DFT results

At the r²SCAN+rVV10 level, NiGe (space group C2/m) (+1% biaxial strain in the (001) plane) shows a volume of 13.3 Å³ per atom. When unstrained NiGe (Pnma) is measured, the volume is 13.40 Å³/atom (diffraction). According to r2SCAN, Ba2ZnHgO4 (space group P2/m) has a volume of 23.4 Å³ per atom. At the r²SCAN+rVV10 level, VMnFeMg (space group P4/nmm) (remark: doubtful) shows a volume of 14.9 Å³ per atom. According to PBEsol, Ni6CuCo (space group P4/mmm) has a volume of 10.5 Å³ per atom. At the r2SCAN level, ZrPd5Ga (space group P4/mmm) shows a volume of 16.1 Å³ per atom. According to PBEsol, Mn3FeCo2Ni6 (space group Pmm2) has a volume of 10.7 Å³ per atom. At the r²SCAN+D3(BJ) level, Rb2Se5 (space group C2/m) shows a volume of 30.3 Å³ per atom. In experiments on Rb2Se5 (P212121), the volume is 32.22 Å³/atom (diffraction). According to r²SCAN+rVV10, C8H6Se2 (space group P21/c) has a volume of 12.0 Å³ per atom. At the MACE-MPA-0 (machine-learned potential) level, In2Al3AsP4 (space group R3m) (+1.6% biaxial strain in the (0001) plane) shows a volume of 23.9 Å³ per atom. According to r²SCAN+rVV10, AlB4Sb3P2 (space group Fmm2) has a volume of 20.1 Å³ per atom. At the BEEF-vdW level, TiPtNiZn (space group I-4m2) shows a volume of 14.1 Å³ per atom. At the SevenNet-l3i5 (machine-learned potential) level, TiNbO4 (space group I-4m2) shows a volume of 12.7 Å³ per atom. According to LDA, SnPt2S2Se4 (space group Cm) (remark: doubtful: it relaxed to a cell whose proportions differ from the given one's by over 8%) has a volume of 20.4 Å³ per atom. According to r2SCAN, Rb2MgMnF6 (space group Fm-3m) (spins alternating (001) planes) has a volume of 14.2 Å³ per atom. According to PBEsol, FeCo10Ni (space group Pmm2) (at 20 GPa) has a volume of 9.7 Å³ per atom. At the r2SCAN level, YAuSnS3 (space group Cmcm) shows a volume of 24.3 Å³ per atom.